D019 MoCo3 (P63/mmc), Ga substituting for Co, 1 in 18; PBEsol; electronic density of states near the Fermi level (within about 0.4 eV): 0.947 states/eV per atom; spin polarization P close to the Fermi level: 0.04 %; total spin moment ms of the cell: 0.278 Bohr magnetons; maximum atom-resolved spin moment: 0.053 Bohr magnetons
TiPd7Cu4 (P-3m1), In substituting for Pd (next to 4 Cu, 7 Pd and 3 Ti), 3.57% In; HSE06; electronic density of states near the Fermi level (within about 0.4 eV): 0.340 states/eV per atom
Ag₅ZnP (P4/mmm); LDA; electronic density of states near the Fermi level (within about 0.4 eV): 0.328 states/eV per atom
TiV₃O₆ (R3m); MGGAC; electronic density of states near the Fermi level (within about 0.4 eV): 0.393 states/eV per atom
Nb₆WRh (Pm-3), neutral tungsten vacancy (VW), periodic cell with 32 atoms; r2SCAN+SOC; electronic density of states near the Fermi level (within about 0.4 eV): 0.995 states/eV per atom
Nb₅Si₃ (I4/mcm), gold atom occupying a niobium lattice site (AuNb) (11-fold site), 10% Au doping; HSE06; electronic density of states near the Fermi level (within about 0.4 eV): 0.335 states/eV per atom
Ti₁₀Ge₃Si₃ (Amm2), neutral titanium vacancy (VTi) (next to 2 Ge, 3 Si and 10 Ti), periodic cell with 32 atoms; HSE06; electronic density of states near the Fermi level (within about 0.4 eV): 0.429 states/eV per atom
Nb₂Sn₂Te₅SSe₂ (Cm); LDA; electronic density of states near the Fermi level (within about 0.4 eV): 0.428 states/eV per atom
Na (Im-3m); WC; electronic density of states near the Fermi level (within about 0.4 eV): 0.434 states/eV per atom; isotropic shear modulus μ (Hill approximation): 3.72 GPa; VRH-averaged elastic modulus E: 9.79 GPa; elastic tensor component C11: 10.32 GPa; elastic tensor component C12: 8.23 GPa; elastic tensor component C44: 8.04 GPa [measured: shear modulus 2.52 GPa (bcc), Young's modulus 3.9 GPa (polycrystal, 295 K, nanoindentation), C11 7 GPa (single crystal, 300 K), C12 6.1 GPa (bcc, single crystal, 298 K), C44 4.2 GPa (cubic, single crystal, 298 K, adiabatic)]
Ca2IrGaO6 (C2/m), Si substituting for Ga, 1 in 4; r2SCAN; electronic density of states near the Fermi level (within about 0.4 eV): 0.304 states/eV per atom; spin polarization P close to the Fermi level: -70.40 %; total spin moment ms of the cell: 6.993 Bohr magnetons; maximum atom-resolved spin moment: 0.857 Bohr magnetons
Mn2Ni3Cu (P4/mmm); r2SCAN; electronic density of states near the Fermi level (within about 0.4 eV): 0.403 states/eV per atom; spin polarization P close to the Fermi level: -25.68 %; maximum atom-resolved spin moment: 3.717 Bohr magnetons
AgInSe2 (R-3m), Zn substituting for In, 1 in 7; OFR2; electronic density of states near the Fermi level (within about 0.4 eV): 0.387 states/eV per atom
MgLa₁₄Bi (P4/mmm), neutral antisite bismuth on the lanthanum sublattice (BiLa) (site 4 of 5), periodic cell with 32 atoms; PBEsol; electronic density of states near the Fermi level (within about 0.4 eV): 1.350 states/eV per atom
Sc₄RuInGa₂ (R-3m), neutral antisite indium on the scandium sublattice (InSc) (8-fold site), periodic cell with 32 atoms; HSE06; electronic density of states near the Fermi level (within about 0.4 eV): 0.349 states/eV per atom
Ba₂In₅Al₃ (P-4m2), neutral indium vacancy (VIn) (site 3 of 4), periodic cell with 30 atoms; PBEsol; electronic density of states near the Fermi level (within about 0.4 eV): 0.344 states/eV per atom
RhPdCuIn (F-43m), neutral antisite rhodium on the copper sublattice (RhCu), periodic cell with 32 atoms; PBEsol; electronic density of states near the Fermi level (within about 0.4 eV): 0.560 states/eV per atom